DFT results

## ScZrP2 (#166)
DFT-r2SCAN results
a: 3.742 Å
c-axis length: 18.42 Å
crystallographic density Dx: 4.420 g cm⁻³
mean nearest-neighbour distance: 2.649 Å
average nearest-neighbor distance around Sc (CN = 6): 2.647 Å

## CrRu2Zn2 (I4/mmm)
DFT-r2SCAN results
a: 2.891 Å
c-axis length: 15.74 Å
crystallographic density Dx: 9.718 g cm⁻³
mean nearest-neighbour distance: 2.547 Å
average nearest-neighbor distance around Zn (CN = 12): 2.710 Å

## MnFe2Ge (#123)
DFT-PBEsol results
a: 3.582 Å
c-axis length: 3.611 Å
crystallographic density Dx: 8.572 g cm⁻³
mean nearest-neighbour distance: 2.533 Å
average nearest-neighbor distance around Ge (CN = 12): 2.540 Å

## HgRu2P (#63)
DFT-r2SCAN results
a: 3.091 Å
b lattice parameter: 13.44 Å
c-axis length: 6.018 Å
crystallographic density Dx: 11.53 g cm⁻³
mean nearest-neighbour distance: 2.440 Å
average nearest-neighbor distance around Hg (CN = 13): 3.037 Å

## antiperovskite Sc3InN (#221)
DFT-r2SCAN results
a: 4.463 Å
crystallographic density Dx: 4.925 g cm⁻³
mean nearest-neighbour distance: 2.417 Å
average nearest-neighbor distance around N (CN = 6): 2.232 Å
expt.: a = 4.448 Å (diffraction)

## HfPdSi (#62)
DFT-r2SCAN results
a: 6.572 Å
b lattice parameter: 3.869 Å
c-axis length: 7.563 Å
crystallographic density Dx: 10.81 g cm⁻³
mean nearest-neighbour distance: 2.562 Å
average nearest-neighbor distance around Pd (CN = 12): 2.820 Å
expt.: a = 6.57, b = 3.874, c = 7.565 Å (diffraction, on the paper's own axes)

## TaNbCSe2, sheet, two layers, parallel, Se over Se
r²SCAN+D3(BJ) results
a: 3.320 Å
mean nearest-neighbour distance: 2.386 Å
height difference Δz between the highest and lowest atoms: 15.39 Å
center-to-center interlayer distance: 9.523 Å

## Fe2ZnSi (#123)
DFT-PBEsol results
a: 2.764 Å
c-axis length: 5.743 Å
crystallographic density Dx: 7.765 g cm⁻³
mean nearest-neighbour distance: 2.386 Å
average nearest-neighbor distance around Fe (CN = 13): 2.543 Å

## CV2 (#164)
DFT-r2SCAN results
a: 2.880 Å
c-axis length: 4.503 Å
crystallographic density Dx: 5.847 g cm⁻³
mean nearest-neighbour distance: 2.021 Å
average nearest-neighbor distance around V (CN = 3): 2.021 Å
expt.: a = 2.9, c = 4.587 Å (Mo2C type), density 5.75 g/cm³ (Mo2C type, x-ray)

## TiMoS2Se2 (#156)
r²SCAN+rVV10 results
a: 3.318 Å
c-axis length: 12.58 Å
crystallographic density Dx: 5.064 g cm⁻³
mean nearest-neighbour distance: 2.459 Å
average nearest-neighbor distance around Se (CN = 3): 2.545 Å

## PbAt2, two-dimensional crystal
r²SCAN+rVV10 results
a: 4.613 Å
mean nearest-neighbour distance: 3.317 Å
height difference Δz between the highest and lowest atoms: 3.953 Å

## RhCu4 (#87)
DFT-r2SCAN results
a: 5.713 Å
c-axis length: 3.691 Å
crystallographic density Dx: 9.844 g cm⁻³
mean nearest-neighbour distance: 2.524 Å
average nearest-neighbor distance around Cu (CN = 12): 2.572 Å

## WIr2Ga (#123)
DFT-r2SCAN results
a: 2.833 Å
c-axis length: 7.181 Å
crystallographic density Dx: 18.39 g cm⁻³
mean nearest-neighbour distance: 2.665 Å
average nearest-neighbor distance around W (CN = 12): 2.772 Å

## BaCuAs (Cmcm)
DFT-r2SCAN results
a: 4.897 Å
b lattice parameter: 14.70 Å
c-axis length: 4.928 Å
crystallographic density Dx: 5.164 g cm⁻³
mean nearest-neighbour distance: 2.635 Å
average nearest-neighbor distance around Cu (CN = 4): 2.388 Å

## half-Heusler TmPtSb
DFT-PBEsol results
a: 6.522 Å
crystallographic density Dx: 11.63 g cm⁻³
mean nearest-neighbour distance: 2.824 Å
average nearest-neighbor distance around Pt (CN = 8): 2.824 Å

## SrAuZn (Pnma)
DFT-r2SCAN results
a: 7.718 Å
b lattice parameter: 4.658 Å
c-axis length: 7.897 Å
crystallographic density Dx: 8.188 g cm⁻³
mean nearest-neighbour distance: 2.870 Å
average nearest-neighbor distance around Sr (CN = 16): 3.490 Å

## BaS3 (#41)
DFT-HSE06 results
a: 7.083 Å
b lattice parameter: 8.553 Å
c-axis length: 7.607 Å
crystallographic density Dx: 3.366 g cm⁻³
mean nearest-neighbour distance: 2.327 Å
average nearest-neighbor distance around Ba (CN = 9): 3.318 Å
expt.: BaS3 (P-421m): density 3.94 g/cm³ (single crystal, X-ray density, X-ray diffraction)

## VCoNiSi3 (#160)
DFT-HSE06 results
a: 3.774 Å
c-axis length: 18.69 Å
crystallographic density Dx: 5.463 g cm⁻³
mean nearest-neighbour distance: 2.299 Å
average nearest-neighbor distance around Co (CN = 8): 2.303 Å

## InGaNAs (P3m1)
DFT-r2SCAN results
a: 3.767 Å
c-axis length: 6.181 Å
crystallographic density Dx: 5.980 g cm⁻³
mean nearest-neighbour distance: 2.137 Å
average nearest-neighbor distance for gallium atoms: 1.954 Å